Calculated properties

Calculations on layered hexagonal aluminium nitride (biaxially strained by +1.5% in the (101̄0) plane) with r²SCAN (remark: without LO-TO splitting) yield a top zone-centre optical mode of 704 cm-1. Experiment gives AlN (F-43m) a highest zone-centre phonon of 646 cm⁻¹ (film, infrared spectroscopic ellipsometry). With GGA-PBE, we obtain for an atomically thin sheet of ferrous selenide (FeSe) (strained +3% along both in-plane axes) (remark: doubtful) a workfunction of 4.50 eV. With GGA-PBEsol, we obtain for CaCu5-type LaCo₅ [P6/mmm, #191] (-1.5% strain applied along the [11̄00] axis) an average transverse strain of 0.587 %. Calculations on ordered Sn₀.₅Si₀.₅O₂ [Cmmm, #65] (biaxially strained by +0.8% in the (001) plane) with GGA-PBEsol yield a maximum first-shell O–neighbour separation r_max of 2.298 Å and a perpendicular strain ε⊥ along the (001) normal of -0.521 %.